Computed values

According to DFT (r2SCAN), Zr2CN4 (space group #164) has a volume of 12.6 Å³ per atom.
According to optB88-vdW, LuMn2O6 (space group #162) has a volume of 11.0 Å³ per atom.
At the r2SCAN+D3(BJ)-ATM+SOC level, MgScCu3Ag (space group R3m) shows a volume of 15.3 Å³ per atom.
According to DFT-PBEsol, CuPt (space group #129) has a volume of 13.2 Å³ per atom.
According to r2SCAN+SOC, Cu3BiS4 (space group I-42m) has a volume of 20.2 Å³ per atom.
According to DFT-PBEsol, Pb2SSe (space group #12) (-1% biaxial strain in the (001) plane) has a volume of 26.7 Å³ per atom.
At the TM level, Sb2S5 (space group #43) (remark: doubtful: it relaxed to a cell whose proportions differ from the given one's by over 8%) shows a volume of 35.4 Å³ per atom.
According to DFT-PBEsol, SiO2 (space group P6322) (+1.6% uniaxial strain along [0001]) has a volume of 15.9 Å³ per atom. Experimentally, unstrained SiO2 (P3221) has a volume of 12.56 Å³/atom (298 K, diffraction).